Simulation summary

r²SCAN predicts that NiAgCu₃ [Imm2] (-1.5% (001) biaxial strain) has a cell parameter a of 2.663 Å, a cell length b of 3.251 Å, a lattice constant c of 14.25 Å, a ρ of 9.617 g/cm^3, an average nearest-neighbour interatomic distance of 2.495 Å and a shortest center-to-vertex distance in the Ag coordination polyhedron of 2.663 Å.
r²SCAN gives AlB₂P₃ [P3m1] (under an applied pressure of 12 GPa) a cell parameter a of 3.307 Å, a lattice constant c of 8.430 Å, a ρ of 2.944 g/cm^3, an average nearest-neighbour interatomic distance of 1.984 Å, a shortest center-to-vertex distance in the P coordination polyhedron of 1.928 Å and a distance from P to its farthest first-shell neighbor of 2.002 Å.
r²SCAN predicts that K2HfCl2I4 [C2/m] (-2.4% uniaxial strain along [001]) has a cell parameter a of 12.98 Å, a cell length b of 8.213 Å, a lattice constant c of 7.935 Å, a ρ of 4.126 g/cm^3, an average nearest-neighbour interatomic distance of 2.792 Å and a shortest center-to-vertex distance in the Cl coordination polyhedron of 2.429 Å.
r²SCAN predicts that ordered Sn₀.₄Si₀.₂Ge₀.₄ [R3m] (under an applied pressure of 6 GPa) has a cell parameter a of 4.105 Å, a lattice constant c of 50.89 Å, a ρ of 5.510 g/cm^3, an average nearest-neighbour interatomic distance of 2.476 Å, a shortest center-to-vertex distance in the Sn coordination polyhedron of 2.513 Å and a distance from Sn to its farthest first-shell neighbor of 2.727 Å.
GGA-PBEsol predicts that CaSb₂SnO₆ [R3] has a cell parameter a of 5.915 Å, a lattice constant c of 15.53 Å, a ρ of 5.275 g/cm^3, an average nearest-neighbour interatomic distance of 2.055 Å, a shortest center-to-vertex distance in the O coordination polyhedron of 2.022 Å and a distance from O to its farthest first-shell neighbor of 2.209 Å.
Experiment gives Y (hcp, P63/mmc) a density of 4.457 g/cm³ (298 K). GGA-PBEsol gives face-centered cubic Y a cell parameter a of 4.973 Å, a ρ of 4.801 g/cm^3, an average nearest-neighbour interatomic distance of 3.517 Å and an Y–neighbour distance averaged over the 12 closest atoms of 3.517 Å.
HSE predicts that Pb₂Cd₂SSe₃ [Pm] has a cell parameter a of 7.194 Å, a cell length b of 4.157 Å, a lattice constant c of 7.198 Å, a ρ of 7.426 g/cm^3, an average nearest-neighbour interatomic distance of 2.855 Å and an angle β between the conventional lattice vectors a and c of 109.4 degrees.
r2SCAN+D3(BJ) gives ordered ZrS₀.₅Se₁.₅ [P1] a cell parameter a of 3.756 Å, a cell length b of 6.504 Å, a lattice constant c of 7.175 Å, a ρ of 5.018 g/cm^3, an average nearest-neighbour interatomic distance of 2.623 Å and a Se–neighbour distance averaged over the 3 closest atoms of 2.689 Å.
HSE predicts that Ba₄O₃ [P4̄3m] (+1.2% (111) biaxial strain) has a cell parameter a of 6.076 Å, a ρ of 4.423 g/cm^3, an average nearest-neighbour interatomic distance of 2.557 Å, a shortest center-to-vertex distance in the Ba coordination polyhedron of 2.553 Å, a distance from Ba to its farthest first-shell neighbor of 2.582 Å and a (111) out-of-plane strain of -1.129 %.
HSE gives BeZn2SeTe2 [P3m1] a cell parameter a of 7.139 Å, a cell length b of 4.122 Å, a lattice constant c of 10.10 Å, a ρ of 5.295 g/cm^3, an average nearest-neighbour interatomic distance of 2.439 Å and a Te–neighbour distance averaged over the 4 closest atoms of 2.572 Å.
HSE predicts that CsKLiP [R3m] has a cell parameter a of 4.713 Å, a ρ of 2.295 g/cm^3 and an average nearest-neighbour interatomic distance of 3.038 Å.
r²SCAN gives RhCu₂Ga [P4/mmm] a cell parameter a of 3.598 Å, a ρ of 9.836 g/cm^3 and an average nearest-neighbour interatomic distance of 2.544 Å.
In the lab, WO3 (rhombic, Pbcn) at ambient pressure shows a density of 7.16 g/cm³. HSE predicts that beta-WO₃ [Pbcn] (under an applied pressure of 12 GPa) has a cell parameter a of 7.083 Å, a cell length b of 7.407 Å, a lattice constant c of 7.199 Å, a ρ of 8.153 g/cm^3 and a ΔV/V0 of -14.48 %.
r²SCAN gives AuSnSb [P3m1] (under an applied pressure of 3 GPa) a cell parameter a of 4.051 Å, a lattice constant c of 5.043 Å, a ρ of 10.13 g/cm^3, an average nearest-neighbour interatomic distance of 2.777 Å, a shortest center-to-vertex distance in the Sb coordination polyhedron of 2.774 Å and a distance from Sb to its farthest first-shell neighbor of 2.774 Å.
GGA-PBEsol predicts that Na₂Al₂S₃Te [C2] has a cell parameter a of 11.04 Å, a cell length b of 6.377 Å, a lattice constant c of 6.628 Å, a ρ of 2.734 g/cm^3, an average nearest-neighbour interatomic distance of 2.424 Å and an angle β between the conventional lattice vectors a and c of 122.6 degrees.
As measured, BaSi2 (P4332) has a = 6.715 Å (SrSi2 type). As measured, BaSi2 (orthorhombic BaSi2 type, Pnma) has a density of 3.54 g/cm³. r²SCAN gives cubic BaSi₂ a cell parameter a of 6.740 Å, a ρ of 4.198 g/cm^3, an average nearest-neighbour interatomic distance of 2.766 Å, a shortest center-to-vertex distance in the Si coordination polyhedron of 2.451 Å and a distance from Si to its farthest first-shell neighbor of 2.451 Å.
r²SCAN gives Ga4AlAs3Sb2 [R3m] a cell parameter a of 4.147 Å, a lattice constant c of 50.70 Å, a ρ of 5.108 g/cm^3, an average nearest-neighbour interatomic distance of 2.502 Å, a shortest center-to-vertex distance in the Sb coordination polyhedron of 2.583 Å and a distance from Sb to its farthest first-shell neighbor of 2.651 Å.
r²SCAN predicts that ordered Mg₀.₅Zn₀.₅Se [P4̄m2] has a cell parameter a of 4.094 Å, a lattice constant c of 5.827 Å, a ρ of 4.209 g/cm^3, an average nearest-neighbour interatomic distance of 2.493 Å, a shortest center-to-vertex distance in the Se coordination polyhedron of 2.472 Å and a distance from Se to its farthest first-shell neighbor of 2.554 Å.
HSE predicts that CaMgSeS [Amm2] (-2.4% uniaxial strain along [010]) has a cell parameter a of 5.669 Å, a cell length b of 4.073 Å, a lattice constant c of 16.38 Å, a ρ of 3.081 g/cm^3, an average nearest-neighbour interatomic distance of 2.580 Å and a shortest center-to-vertex distance in the Ca coordination polyhedron of 2.734 Å.
r2SCAN+D3(BJ) predicts that Li₂OsCl₆ [R3̄] has a cell parameter a of 6.162 Å, a lattice constant c of 17.10 Å, a ρ of 3.692 g/cm^3 and an average nearest-neighbour interatomic distance of 2.380 Å.
HSE predicts that Ba₃OS₂ [P3̄m1] has a cell parameter a of 4.302 Å, a lattice constant c of 10.66 Å, a ρ of 4.781 g/cm^3, an average nearest-neighbour interatomic distance of 3.017 Å, a shortest center-to-vertex distance in the S coordination polyhedron of 3.143 Å and a distance from S to its farthest first-shell neighbor of 3.144 Å.
r²SCAN gives Ga₃Al₂P₂Sb₃ [R3m] a cell parameter a of 4.149 Å, a lattice constant c of 50.92 Å, a ρ of 4.530 g/cm^3 and an average nearest-neighbour interatomic distance of 2.493 Å.
Experimentally, CuV2O6 (P-1) has a = 3.543 Å (diffraction, on the paper's own axes). HSE predicts that CuV₂O₆ [P1̄] (+0.5% axial strain in the [001] direction) has a cell parameter a of 3.593 Å, a cell length b of 5.063 Å, a lattice constant c of 6.828 Å, a ρ of 3.660 g/cm^3, an average nearest-neighbour interatomic distance of 1.719 Å and a shortest center-to-vertex distance in the V coordination polyhedron of 1.629 Å.
r²SCAN gives Mo₆B₃C [Amm2] a cell parameter a of 3.130 Å, a cell length b of 8.427 Å, a lattice constant c of 8.513 Å, a ρ of 9.172 g/cm^3, an average nearest-neighbour interatomic distance of 2.189 Å and a distance from C to its farthest first-shell neighbor of 2.420 Å.